Simulation summary

- rhombohedral HfTa2MoO6 (hafnium tantalum molybdenum oxide) (#146): DFT (PBEsol) (remark: doubtful: two programs disagree under PBEsol) electronic density of states near the Fermi level (within about 0.2 eV) 0.495 states/eV per atom, highest spin magnetic moment among all atomic sites 0.382 μB
- cubic WSi (tungsten silicide) (#198): vdW-DF3-opt2 electronic density of states near the Fermi level (within about 0.2 eV) 0.591 states/eV per atom
- cubic Fe3Ge (iron germanide) (#221): r2SCAN+SOC electronic density of states near the Fermi level (within about 0.2 eV) 0.401 states/eV per atom, highest spin magnetic moment among all atomic sites 2.693 μB, maximum absolute site-resolved orbital moment m_orb 0.054 μB; vs observed: ordered moment 2.2 μB (for Fe, magnetization and Mossbauer spectroscopy)
- tetragonal Ti5WCu2 intermetallic (#139): r2SCAN meta-GGA electronic density of states near the Fermi level (within about 0.2 eV) 1.236 states/eV per atom
- ZrTaWMo (Pm): HSE06 hybrid DFT electronic density of states near the Fermi level (within about 0.2 eV) 0.822 states/eV per atom, average Fermi velocity 4.704 10⁵ m/s
- rhombohedral W2Si3C5 (#160): rev-vdW-DF2 electronic density of states near the Fermi level (within about 0.2 eV) 0.286 states/eV per atom
- Sn3Ge2Si3 (P3m1): r2SCAN meta-GGA electronic density of states near the Fermi level (within about 0.2 eV) 0.147 states/eV per atom
- Ti5Ru (Cmmm), +2% uniaxial strain along [100]: DFT (PBEsol) electronic density of states near the Fermi level (within about 0.2 eV) 1.281 states/eV per atom, total energy per atom referenced to zero strain 3.448 meV per atom, uniaxial stress (tension positive) 3.470 GPa
- rhombohedral Y2IrNi3 intermetallic (#166): r2SCAN meta-GGA electronic density of states near the Fermi level (within about 0.2 eV) 0.892 states/eV per atom, directionally averaged resistivity–mean free path product 10.90 10⁻¹⁶ Ω m², product of resistivity and electron mean free path in the ab plane 10.94 10⁻¹⁶ Ω m², ρ0λ along c 10.81 10⁻¹⁶ Ω m²
- cubic TiCu3 intermetallic (#221): TPSS electronic density of states near the Fermi level (within about 0.2 eV) 1.387 states/eV per atom, average Fermi velocity 2.377 10⁵ m/s, degree of spin polarisation around EF 31.26 %, highest spin magnetic moment among all atomic sites 0.677 μB
- orthorhombic La3Bi2Se (lanthanum bismuth selenide) (#71): DFT (PBEsol) electronic density of states near the Fermi level (within about 0.2 eV) 0.385 states/eV per atom, Hill shear modulus 31.11 GPa, isotropic Young's modulus in the Voigt–Reuss–Hill (VRH) scheme 79.36 GPa, Hill-averaged Poisson ratio 0.276, vL (polycrystal) 3.598 km s⁻¹, transverse sound velocity vt of the polycrystalline aggregate 2.003 km s⁻¹
- orthorhombic Ba2Cu3S5 (barium copper sulfide) (#65): r2SCAN meta-GGA electronic density of states near the Fermi level (within about 0.2 eV) 0.320 states/eV per atom, Hill shear modulus 14.09 GPa, isotropic Young's modulus in the Voigt–Reuss–Hill (VRH) scheme 38.54 GPa, Hill-averaged Poisson ratio 0.367, vL (polycrystal) 3.939 km s⁻¹, transverse sound velocity vt of the polycrystalline aggregate 1.804 km s⁻¹
- orthorhombic Cr2FeAl intermetallic (#47), (001) in-plane biaxial strain of +2.4%: SCAN+rVV10 (remark: doubtful) electronic density of states near the Fermi level (within about 0.2 eV) 0.482 states/eV per atom, average Fermi velocity 2.983 10⁵ m/s, degree of spin polarisation around EF -57.39 %, highest spin magnetic moment among all atomic sites 2.827 μB, total energy per atom referenced to zero strain 5.406 meV per atom, average in-plane stress (tensile positive) 1.756 GPa
- tetragonal Hf2TiN3 (hafnium titanium nitride) (#139): r2SCAN meta-GGA electronic density of states near the Fermi level (within about 0.2 eV) 0.325 states/eV per atom, directionally averaged bare plasma frequency 7.031 eV, intraband plasma frequency ωp (E ∥ ab) 8.152 eV, Drude plasma energy ħω_p along the c axis 3.921 eV, directionally averaged resistivity–mean free path product 8.050 10⁻¹⁶ Ω m², product of resistivity and electron mean free path in the ab plane 6.213 10⁻¹⁶ Ω m²
- half-Heusler MnCoTe: DFT-LDA electronic density of states near the Fermi level (within about 0.2 eV) 0.468 states/eV per atom, average Fermi velocity 4.108 10⁵ m/s, degree of spin polarisation around EF 99.99 %, highest spin magnetic moment among all atomic sites 3.337 μB
- rhombohedral InGa3BAs5 (#160): optPBE-vdW electronic density of states near the Fermi level (within about 0.2 eV) 0.031 states/eV per atom